Calculated properties

formula	symmetry	case	experimental value	functional	remark	result
Cu2Ge3O8	C2/m	-	-	PBEsol	not the ground state	formation enthalpy -1.30 eV atom⁻¹
NbCoCu4	F-43m	-	-	r2SCAN	-	crystal density 9.162 g/cm^3; nearest-neighbor distance averaged over all atoms 2.479 Å; lattice constant a 6.652 Å; ⟨d⟩ from the Co site to its 16 NNs 2.787 Å
Cu2Ag2In	Cm	-	-	PBEsol	-	formation enthalpy 0.04 eV atom⁻¹
wurtzite silicon carbide	-	-1.6% axial strain in the [1-100] direction	unstrained SiC (3C (zinc blende), F-43m): highest zone-centre phonon = 797.5 cm⁻¹ (292 K, FTIR reflectance)	r2SCAN	without LO-TO splitting	highest Γ-point phonon frequency 854 cm-1
3R-MoSSe	R3m	under biaxial strain of +1.5% in the (0001) plane	-	rev-vdW-DF2	-	cell volume per atom 19.5 Å3/atom
TiIrZn2	F-43m	-	-	LAK	-	formation enthalpy -0.49 eV atom⁻¹
MgAgAs-type ScAuSn	-	-	-	mBJ	-	theoretical lowest direct bandgap 1.350 eV
Mg3Cd3Se5Te	P3m1	-2.4% strain along the [0001] axis, no transverse cell relaxation	-	HSE06	-	nearest-neighbor distance averaged over all atoms 2.600 Å; shortest Se–neighbor distance in the first coordination shell 2.552 Å; maximum distance from Se to its first-shell neighbors 2.642 Å